When Cs<sub>3</sub>CoO<sub>3</sub>(O<sub>2</sub>) in #46 is calculated with r²SCAN+U, the mean atomic volume is 26.5 Å3/atom.

When CsBi<sub>2</sub>F<sub>7</sub> in #164 is calculated with r²SCAN+rVV10, the mean atomic volume is 15.9 Å3/atom.

When Cs<sub>2</sub>MgBr<sub>4</sub> in #11 is calculated with HSEsol, the mean atomic volume is 39.9 Å3/atom.

When Zr<sub>7</sub>Ni<sub>2</sub>Te<sub>2</sub> in #44 is calculated with r2SCAN meta-GGA, the mean atomic volume is 21.3 Å3/atom.

As measured, PbO (P4/nmm) has a volume of 19.65 Å³/atom (30 K, diffraction). We ran HSE06+D3 on plumbous oxide in #160 and found that its mean atomic volume is 18.1 Å3/atom.

When AlRhF<sub>8</sub> in #12 is calculated with r2SCAN meta-GGA, the mean atomic volume is 12.1 Å3/atom.

We ran r²SCAN+rVV10 on ordered Cs<sub>1.5</sub>Na<sub>0.5</sub>Pb<sub>4</sub>O<sub>9</sub> in #12 and found that its mean atomic volume is 17.2 Å3/atom.

When NbNi<sub>2</sub> in #71 is calculated with r2SCAN meta-GGA, the mean atomic volume is 12.8 Å3/atom.

In the lab, SrCrF4 (I4/mcm) shows a volume of 14.64 Å³/atom (diffraction). We ran HSE06 hybrid DFT on SrCrF<sub>4</sub> in #140 and found that its mean atomic volume is 14.9 Å3/atom.

We ran r²SCAN+rVV10 on hexagonal barium zirconium selenide and found that its mean atomic volume is 28.3 Å3/atom.

We ran r²SCAN+rVV10 on Li<sub>3</sub>Sc<sub>3</sub>Te<sub>2</sub>O<sub>12</sub> in #1 and found that its mean atomic volume is 11.4 Å3/atom.

When LaAg2 in P6/mmm is calculated with r2SCAN meta-GGA, the mean atomic volume is 24.8 Å3/atom.

When kesterite copper manganese tin selenide is calculated with r2SCAN meta-GGA, the mean atomic volume is 23.7 Å3/atom.

When Cs2TiCl4F2 in C2/m is calculated with r²SCAN+rVV10, the mean atomic volume is 27.4 Å3/atom.

We ran r2SCAN meta-GGA on Zr5Sn4 in P63/mcm and found that its mean atomic volume is 22.3 Å3/atom.

We ran HSE06 hybrid DFT on zirconium nitride fluoride in #14 and found that its mean atomic volume is 12.6 Å3/atom.

We ran r²SCAN+rVV10 on Cs<sub>2</sub>BiCl<sub>5</sub> in #12 and found that its mean atomic volume is 33.6 Å3/atom.

When nickel(III) fluoride in #149 is calculated with r2SCAN meta-GGA, the mean atomic volume is 12.8 Å3/atom.

When Ta<sub>2</sub>MoSe<sub>6</sub> in #8 is calculated with r²SCAN+rVV10, the mean atomic volume is 21.5 Å3/atom.

We ran r2SCAN meta-GGA on SrBiAs<sub>2</sub> in #12 and found that its mean atomic volume is 28.9 Å3/atom.

When zinc pyrosulfate in #2 is calculated with DFT (PBE), the mean atomic volume is 14.2 Å3/atom.

We ran r²SCAN+U+rVV10 on FeAu3Cl6 in P-31m and found that its mean atomic volume is 21.8 Å3/atom.

We ran r2SCAN meta-GGA on CaCuFe<sub>2</sub>O<sub>5</sub> in #63 and found that its mean atomic volume is 10.5 Å3/atom.

When AgScHf2O6 in P2/m is calculated with r2SCAN meta-GGA, the mean atomic volume is 17.8 Å3/atom.